Q: What does LDA give for tetragonal BaScSiF in P4/nmm?
A: The theoretical direct gap E_g,dir is 0.463 eV.

Q: What does HSE06 give for rhombohedral YWN3 in R3c (at 5 GPa)?
A: The theoretical VBM–CBM gap is 2.5 eV.

Task: estimate the PET-OMAD-S (machine-learned potential) result for Ti2GaGe3 in Amm2.
Answer: min. optical phonon freq. at Γ (imag. as negative) 98.46 cm⁻¹

Q: What does PET-OMat-S (machine-learned potential) give for rhombohedral ZnAl4Sb4S in R3m?
A: The formation enthalpy is -0.2 eV atom⁻¹.

Q: What does r2SCAN give for monoclinic TaTiGeSi3 in C2?
A: The formation enthalpy is -0.4 eV atom⁻¹.

Q: What does LDA give for trigonal CsAgSnCl6 in P312 (+6.75% shear strain between [11-20] and [1-100])?
A: The strain energy per atom is 1.535 meV per atom and the shearing stress (τ) is 0.241 GPa.

Q: What does r2SCAN give for tetragonal NbMo5Pt2 in P-4m2?
A: The formation enthalpy is -0.2 eV atom⁻¹.

Task: estimate the r2SCAN result for cubic AgAl in P213.
Answer: volumetric mass density 6.746 g/cc, average nearest-neighbor distance 2.647 Å, unit-cell parameter a 5.102 Å and average distance from the Ag site to its 13 nearest neighbors 2.924 Å

Q: What does PBEsol give for monoclinic Ta3CN2 in Cm?
A: The formation enthalpy is -1.0 eV atom⁻¹.

Q: What does r2SCAN give for A15 Ti3Pt (+2% biaxial strain in the (111) plane, other dimensions held)?
A: The density of states within about 0.2 eV of the Fermi energy is 1.232 states/eV per atom, the strain energy per atom is 13.74 meV per atom and the mean biaxial stress (tension positive) is 6.617 GPa.

Q: What does r2SCAN give for Mg2Hg2SSe3 in P3m1 (-2% biaxial strain in the (10-10) plane)?
A: The cell volume per atom is 27 Å³/atom.

Task: estimate the MS-PBEl result for orthorhombic MoWGe2Si2 in Cmmm.
Answer: density of states within about 0.2 eV of the Fermi energy 0.122 states/eV per atom

Task: estimate the r2SCAN+D3(BJ)-ATM result for monoclinic Bi2Rh in C2/m.
Answer: cell volume per atom 24 Å³/atom
Experimentally, Bi2Rh (P21/c) has a volume of 24.14 Å³/atom (diffraction).

Q: What does r2SCAN+rVV10 give for orthorhombic CdMnTe2 in Pmm2 (remark: not the ground state)?
A: The magnetic moment is 1.2 μB/atom.

Q: What does PBEsol give for Co3Si in Pm-3m?
A: The magnetic moment is 0.3 μB/atom.

Task: estimate the PBEsol result for monoclinic CaMnSe2O8 in C2/m.
Answer: magnetic moment 0.4 μB/atom

Q: What does PBEsol give for SrAlGaB2O7 in R3 (+3% biaxial strain in the (0001) plane, other dimensions held)?
A: The strain energy per atom is 17.89 meV per atom and the mean biaxial stress (tension positive) is 6.346 GPa.

Q: What does mBJ give for orthorhombic Y2ScInN4 in Pmmm?
A: The directionally averaged hole effective mass (harmonic mean) is 0.469 m_e.

Task: estimate the LDA (VWN) result for LuTaP2 in P63/mmc.
Answer: density of states within about 0.2 eV of the Fermi energy 0.068 states/eV per atom

Q: What does PET-OMAD-S (machine-learned potential) give for orthorhombic MgCd3As8 in C222?
A: The cell volume per atom is 25 Å³/atom.

Q: What does rVV10 give for Ta2TiFe3Co3Si3 in Imm2?
A: The magnetic moment is 0.4 μB/atom.

Task: estimate the r2SCAN result for tetragonal Na2HgTe2 in I4/mmm.
Answer: 50th-percentile optical transition energy 4.574 eV

Q: What does PBEsol give for cubic BaSc2Mg in Fm-3m?
A: The bulk modulus K is 31 GPa.

Task: estimate the r2SCAN result for monoclinic La3P2Se in C2/m.
Answer: density of states within about 0.4 eV of the Fermi energy 0.330 states/eV per atom and largest normal-mode wavenumber at the simulation cell's Brillouin-zone center 265.9 cm⁻¹

Q: What does MACE-MPA-0 (machine-learned potential) give for tetragonal Ba2Sr2ZnAu in P-4m2?
A: The bulk modulus K is 19 GPa.

Q: What does r2SCAN give for trigonal TiWP2 in P-3m1?
A: The cell volume per atom is 15 Å³/atom.

Q: What does r2SCAN+D3(BJ) give for trigonal AlPGeS in P3m1?
A: The unit-cell parameter a is 3.605 Å, the lattice parameter c is 7.774 Å, the volumetric mass density is 3.087 g/cc, the average nearest-neighbor distance is 2.321 Å and the Al–neighbour distance averaged over the 4 closest atoms is 2.341 Å.

Task: estimate the WC result for cubic MgPd2As in Fm-3m (remark: without LO-TO splitting).
Answer: highest phonon wavenumber at q = 0 (without LO–TO splitting) 266 cm⁻¹

Q: What does r2SCAN+SOC give for orthorhombic AgHgSc2Au4Si4 in Imm2?
A: The cell volume per atom is 18 Å³/atom.

Task: estimate the HSE06 result for rhombohedral Ni2SnPbO6 in R3.
Answer: formation enthalpy -1.3 eV atom⁻¹

Task: estimate the HSE06 result for rhombohedral Mg5Se4Te in R3m.
Answer: cell volume per atom 28 Å³/atom

Task: estimate the r2SCAN result for Zn4SSeTe2 in P3m1.
Answer: directionally averaged hole effective mass (harmonic mean) 0.305 m_e